Simulation summary

Measurements on C16H4Cl4N4 (P-1) at ambient pressure find a volume of 12.89 Å³/atom (296 K, diffraction).
Task: estimate the HSE06+D3 result for C₁₆H₄Cl₄N₄ (space group P1̄) (pressure: 1.5 GPa).
Answer: average volume per atom 11.8 Å3/atom

Task: estimate the WC result for Ta₃NbMo₂ (space group I4/mmm) (ordered, space group I4/mmm, 56% unlike pairs).
Answer: DOS within ~0.4 eV of E_F 1.000 states/eV per atom

Task: estimate the r2SCAN result for Pb₃In₂Zn₂P₄ (space group P3̄m1) (using the Pb₃Ag₂Zn₂P₄ cell parameters).
Answer: DOS within ~0.4 eV of E_F 0.216 states/eV per atom

Task: estimate the PBEsol result for double perovskite LiBa₂O₆I.
Answer: electron effective mass 0.59 m0